Calculated properties

According to PBEsol, NbCo₂Ga (space group P4/mmm) has a product of resistivity and electron mean free path, averaged over directions of 8.163 10⁻¹⁶ Ω m², a product of resistivity and electron mean free path in the ab plane of 7.791 10⁻¹⁶ Ω m², a ρ0 × λ (∥ c) of 9.027 10⁻¹⁶ Ω m², a ν (Hill average) of 0.316, a longitudinal wave speed cL in a polycrystal of 6.020 km/s and a polycrystalline shear wave velocity of 3.123 km/s. At the PBEsol level, K₂MgCl₄ (space group I4/mmm) shows a ΔEf of -1.98 eV atom⁻¹. At the PW91 level, SiO2 (space group I41/amd) (remark: doubtful: it includes the strain energy of another functional's geometry) shows an energy relative to the rutile phase of 47.40 meV/atom. At the PBEsol+D3(BJ) level, boron nitride (BN) (space group F4̄3m) (-0.5% biaxial strain in the (001) plane) shows a strain-induced change in total energy of 0.797 meV/atom and a half-trace of the in-plane stress tensor (compression negative) of -4.485 GPa. According to CHGNet 0.3.0 (machine-learned potential), hcp titanium (at 4.5 GPa) has a volume per atom of 16.6 Å³ per atom. Experimentally, Ti (P63/mmc) at ambient pressure has a volume of 17.64 Å³/atom (diffraction). At the PBEsol level, β-carborundum shows a unit-cell parameter a of 4.359 angstrom, a ρ of 3.215 g/cm^3, an average nearest-neighbour interatomic distance of 1.888 angstrom and a mean nearest-neighbour (NN) distance of silicon for a coordination number of 4 of 1.888 angstrom. Experiment gives it a = 4.36 Å (β, cubic, 300 K) and a density of 3.2 g/cm³ (3C, 300 K). According to PBEsol, germanium (Ge) has a unit-cell parameter a of 5.674 angstrom, a ρ of 5.283 g/cm^3, an average nearest-neighbour interatomic distance of 2.457 angstrom and a mean nearest-neighbour (NN) distance of germanium for a coordination number of 4 of 2.457 angstrom. When it is measured, a = 5.657 Å (single crystal, p-type, net acceptors 3e16 cm-3) and the density is 5.32 g/cm³ (fcc, 293 K). According to PET-OMAD-S (machine-learned potential), Na₄HF₃ (space group Pm3̄m) has a bulk elastic modulus of 38 GPa. According to PBEsol, copper (Cu) (at 1.5 GPa) has a unit-cell parameter a of 3.558 angstrom, a ρ of 9.373 g/cm^3, an average nearest-neighbour interatomic distance of 2.516 angstrom, a minimum distance from Cu to its nearest neighbors of 2.516 angstrom, a maximum first-shell Cu–neighbour separation r_max of 2.516 angstrom and a ΔV/V0 of -0.884 %. As measured, Cu (Fm-3m) at ambient pressure has a density of 8900 kg/m³ (300 K). As measured, Cu (fcc, Fm-3m) at ambient pressure has a = 3.61 Å (298 K). At the PBEsol level, NiAl (space group P-6m2) (on the lattice of AgAl) (remark: without LO-TO splitting) shows a highest phonon wavenumber at q = 0 (without LO–TO splitting) of 126 cm^-1. According to r2SCAN, Ti₂AlC MAX phase (+1% biaxial strain in the (0001) plane) has a volume per atom of 14.1 Å³ per atom. According to PBEsol, Ca4SO3 (space group Pm-3m) (remark: doubtful: the cell and its end members may not have kept one structure) has an excess enthalpy over a mechanical mixture of Fm3̄m CaS and Fm3̄m CaO of 248.8 meV/atom. According to r2SCAN, Pd₂CuIn (space group P6̄m2) (on the lattice of Ag2CuIn) (remark: doubtful) has a density of states N(E) averaged over approximately EF ± 0.2 eV of 0.440 states/eV per atom. At the rigid-ion Morse (force field) level, Mg₃ZnO₄ (space group I4/mmm) (+2.4% biaxial strain in the (001) plane) shows a strain-induced change in total energy of 9.956 meV/atom and a half-trace of the in-plane stress tensor (compression negative) of 6.626 GPa. At the PET-OMat-S (machine-learned potential) level, CaAu5 (space group F-43m) shows a volume per atom of 20.2 Å³ per atom. At the PBEsol level, cubic perovskite RbMgF3 (space group Pm-3m) shows a lowest zone-center optical phonon frequency (negative if imaginary) of 144.5 cm^-1, an average lattice thermal conductivity at 300 K of 4.954 W/(m·K) and an average κL at 300 K (isotopically pure) of 5.001 W/(m·K).